Simulation summary

formula, symmetry, system, method, remark, cell volume per atom [A^3/atom], measured
monoclinic ordered CaAl1.5Ga2.5, "Pm, #6", -, r2SCAN+SOC, -, 20.0, -
cubic Hf4GaO8, "F-43m, #216", -, PBEsol, -, 14.8, -
trigonal ordered Zr0.5Ti1.5CSe, "P3m1, #156", -, MS-PBEl, -, 14.2, -
monoclinic NbCo3NiAg, "Cc, #9", -, PBEsol, -, 12.2, -
hexagonal Hf3Co2Cu3, "P-62m, #189", -, PBEsol, -, 14.9, -
rhombohedral NaBrF2, "R-3m, #166", -, r2SCAN, -, 17.9, -
orthorhombic ordered Si0.5Ge0.4Sn0.1, "Imm2, #44", -1.2% uniaxial deformation along [001], r2SCAN, -, 22.3, -
trigonal NbPt4Se8Te2, "P3m1, #156", under 2 GPa, r2SCAN+D3(BJ), -, 21.2, -
trigonal CsHgCoH6, "P312, #149", under 3 GPa, HSE06, -, 12.8, -
cubic TiAu3, "Pm-3m, #221", -, PBEsol, -, 17.0, -
monoclinic YInCl6, "C2/c, #15", -, rev-vdW-DF2, -, 28.1, -
Co4Ni4N, I4/mmm, -, PBEsol, -, 9.9, -
orthorhombic Ba2Lu2S5, "Ima2, #46", -, PET-OMAD-S (machine-learned potential), -, 28.2, -
rhombohedral LiHF2, "R-3m, #166", -, PBEsol, -, 8.5, -
MgHfYAg, P4mm, -, r2SCAN, -, 23.0, -
trigonal IrGe4, "P3121, #152", under biaxial strain of -1.5% in the (0001) plane, r2SCAN, -, 17.1, -
cubic ordered V3Sn0.5Si0.25Ge0.25, "Fm-3, #202", -, PET-OMat-S (machine-learned potential), -, 14.3, -
hexagonal KBeP, "P63/mmc, #194", -, r2SCAN, -, 20.8, -
monoclinic C6H10O6, "C2, #5", under 2 GPa, rVV10, -, 8.0, "C6H10O6 (C2) at ambient pressure: volume = 9.23 Å³/atom (296 K, diffraction)"
CsAgBr2, P4/nmm, -, HSE12s, -, 36.9, CsAgBr2 (Cmcm): volume = 33.86 Å³/atom (diffraction)
orthorhombic Fe5BiSe4, "Immm, #71", -, r2SCAN, not the ground state, 19.0, -
Ca2LaIn9, I4/mmm, I4/mmm order with 67% unlike pairs, PBEsol, -, 25.3, -
orthorhombic Zr2PdSi2, "Immm, #71", +3% uniaxial deformation along [010], PET-MAD-S 1.6 (machine-learned potential), -, 17.1, -
rhombohedral Zr4CrN5, "R-3m, #166", +3.6% uniaxial deformation along [0001], PBEsol, -, 11.3, -